DFT results

Br substituting for N in orthorhombic ruthenium dinitride in Pnnm, no. 58 (1 in every 16 substituted) was studied in r2SCAN meta-GGA, where its unit-cell edge length a equals 4.128 angstrom, its cell parameter along the b axis equals 4.974 angstrom, its unit cell dimension c equals 2.823 angstrom, its mean nearest-neighbor distance dNN of the dopant site equals 2.012 angstrom and its volumetric strain based on volume per atom equals 7.633 %.
Within GGA-PBEsol, tetragonal Sb2Ti5Zn in I4/mcm, no. 140 is found to have a lowest Γ-point phonon frequency excluding acoustic modes (imaginary reported as negative) of 85.68 1/cm.
Within GGA-PBEsol, a (101) slab of tetragonal Ag3Pt2 in I4/mmm, no. 139 (11.0 Å thick film) is found to have a surface formation energy of 1.46 J/m².
A (11-20) slab of rhombohedral CdHg4Se2Te3 in R3m, no. 160 (4.5 Å thick film) was studied in HSE06 hybrid DFT, where its ionisation energy equals 5.68 eV.
In the lab, Br2ORb4 (I4/mmm) shows a volume of 36.52 Å³/atom (diffraction). tetragonal Br2ORb4 in I4/mmm, no. 139 was studied in r2SCAN meta-GGA, where its cell volume per atom equals 36.6 Å³ per atom.
Ta3Nb3Pt2 in R32 was studied in MACE-MPA-0 (machine-learned potential), where its cell volume per atom equals 17.3 Å³ per atom.
Within GGA-PBEsol, the (001) surface of Au5Cu2 in C2/c (3.6 Å film) is found to have a WF of 4.89 eV.
orthorhombic B3CoW3 in Cmcm, no. 63 was studied in r2SCAN meta-GGA, where its N(E) within ~0.4 eV of EF equals 0.407 states/eV per atom.
triclinic Al22Ga2Hf9Sc3 in P1, no. 1 (close dopant pair) was studied in GGA-PBEsol, where its N(E) within ~0.4 eV of EF equals 0.367 states/eV per atom.
An ultrathin sheet of monoclinic CaCl6Mn in C2, no. 5 (1-layer-thick film) was studied in HSE06 hybrid DFT, where its E_vac − E_CBM equals 6.12 eV.
An ultrathin sheet of monoclinic S3Se7Sn3Zr2 in Cm, no. 8 (1-layer-thick film) was studied in rVV10, where its cleavage energy equals 0.34 J/m².
Ge substituting for Ga in tetragonal AlAs4Ga2In in I-42m, no. 121 (1 in every 10 substituted) was studied in HSE06 hybrid DFT, where its calculated maximum gap around the Fermi energy equals 1.020 eV and its calculated occupied-unoccupied gap equals 0.000 eV.
orthorhombic CoGe3Ni2PdZr2 in Amm2, no. 38 was studied in HSE06 hybrid DFT, where its formation energy per atom equals -0.59 eV atom⁻¹.
A neutral vacant Sr site (site 2 of 2) in rhombohedral CuSiSr2 in R3m, no. 160 (calculated in a cell of 28 atoms) was studied in r2SCAN meta-GGA, where its avg. 1NN radial relaxation around the defect (+ outward, − inward) equals 0.002 angstrom and its maximum host-atom displacement equals 0.069 angstrom.
Within r2SCAN+rVV10, orthorhombic NiTi in Pnma, no. 62 is found to have a N(E) within ~0.2 eV of EF of 0.748 states/eV per atom.
Within r2SCAN meta-GGA, a (010) slab of orthorhombic GeI3Tl in Pnma, no. 62 (8.6 Å thick film) is found to have a calculated electronic band gap of 2.62 eV.
A (010) slab of orthorhombic MoNb2W2 in Fmm2, no. 42 (4.5 Å thick film) was studied in HISS, where its WF equals 4.61 eV.
B substituting for C in Y3AlC in Pm-3m (1 in 8) was studied in HSE06 hybrid DFT (remark: doubtful: it includes the strain energy of another functional's geometry), where its ΔE_sub equals 1.77 eV.
Within GGA-PBEsol, the (100) surface of Pb5S3SeTe in Imm2 (8.5 Å film) is found to have a surface formation energy of 0.31 J/m².
A (010) film of Cr2O3 (about 8 Å thick, with V for the outermost Cr) was studied in GGA-PBEsol, where its magnetic moment per atom equals 0.90 μB per atom.
Within HSE06 hybrid DFT, Ru substituting for Al in rhombohedral Al6Ge5 in R-3c, no. 167 (1 in every 24 substituted) is found to have a calculated occupied-unoccupied gap of 0.000 eV.
A (001) slab of cubic NTa3Zn2 in P4132, no. 213 (5.2 Å thick film) was studied in SevenNet-0 (machine-learned potential), where its surface formation energy equals 2.15 J/m².
Within PET-OMat-S (machine-learned potential), tetragonal digallium pentatelluride in I4/m, no. 87 is found to have a cell volume per atom of 33.9 Å³ per atom.
Within HSE06 hybrid DFT, a (10-11) slab of trigonal BaBi2Zn2 in P-3m1, no. 164 (7.2 Å thick film) is found to have a calculated electronic band gap of 0.59 eV.